DFT results

PBEsol gives ZrTiTaN3 (P3m1, trigonal) an atomic volume of 11 Å3/atom. PBEsol gives CuPt-ordered In2SbAs (biaxial ε∥ = -2.4%, (0001) plane) an atomic volume of 30 Å3/atom. PBEsol gives CuF (P63mc) an atomic volume of 11 Å3/atom. SevenNet-0 (machine-learned potential) predicts that Tl3SbS3 (R3m, rhombohedral) (under uniaxial strain of +2.25% in the [11-20] direction) has an atomic volume of 30 Å3/atom. Experimentally, ZrP (Fm-3m) at ambient pressure has a volume of 18.30 Å³/atom (diffraction). PBEsol gives ZrP (Fm-3m) (at 2.5 GPa) an atomic volume of 18 Å3/atom. LDA gives CoNiAl (F-43m, cubic) an atomic volume of 13 Å3/atom. In experiments on HfN (Fm-3m), the volume is 11.53 Å³/atom (diffraction). PET-OMAD-S (machine-learned potential) gives hafnium nitride (P6_3/mmc, hexagonal) (initially P63/mmc) an atomic volume of 11 Å3/atom. PBEsol predicts that CoAuNi2Si4 (Pm) has an atomic volume of 13 Å3/atom. SevenNet-l3i5 (machine-learned potential) gives SnSiO4 (C2, monoclinic) an atomic volume of 19 Å3/atom. PBE gives TaNbSe5 (Amm2, orthorhombic) (at 1.5 GPa) an atomic volume of 28 Å3/atom. PBE+D3(BJ) gives PbSiAs2 (R3m, rhombohedral) an atomic volume of 28 Å3/atom. As measured, AuCu3 (Pm-3m) has a volume of 13.08 Å³/atom (diffraction). BLYP gives L12 AuCu3 an atomic volume of 14 Å3/atom. PBEsol gives Nb4VN5 (I4/m) an atomic volume of 10 Å3/atom. As measured, unstrained SrTiO3 (Pm-3m) has a volume of 11.91 Å³/atom (diffraction). PBEsol gives cubic SrTiO3 (Pm-3m) (+2.4% biaxial strain in the (001) plane) an atomic volume of 12 Å3/atom. MACE-MPA-0 (machine-learned potential) predicts that γ-germanium nitride has an atomic volume of 10 Å3/atom. In the lab, YAu (Pm-3m) shows a volume of 22.54 Å³/atom (diffraction). PBE predicts that B2 YAu (Pm-3m, cubic) has an atomic volume of 23 Å3/atom. In experiments on Fe4N (P-43m), the volume is 10.89 Å³/atom (diffraction). PBEsol gives tetrairon nitride (Pm-3m, cubic) (ferromagnetic) an atomic volume of 10 Å3/atom. PBEsol predicts that NaTlZn2H6 (P4/mmm, tetragonal) (at 5 GPa) has an atomic volume of 10 Å3/atom. Measurements on Ag2Se (P212121) find a volume of 19.80 Å³/atom (diffraction). SevenNet-0 (machine-learned potential) predicts that silver selenide (Cmce, orthorhombic) has an atomic volume of 21 Å3/atom. LDA predicts that Y2Ga5N7 (R-3m) has an atomic volume of 11 Å3/atom. r2SCAN gives Zr3Ti5Si8 (Pmm2, orthorhombic) (at 6 GPa) an atomic volume of 15 Å3/atom. In the lab, MgTe (P63mc) shows a volume of 33.00 Å³/atom (diffraction). PBEsol predicts that wurtzite magnesium telluride (optimized starting from the Cmc2_1 phase) has an atomic volume of 33 Å3/atom. r2SCAN predicts that rock-salt HfC (Fm-3m) has an atomic volume of 12 Å3/atom. PBE+D3(BJ) gives MgZnO2 (R-3m, rhombohedral) an atomic volume of 10 Å3/atom.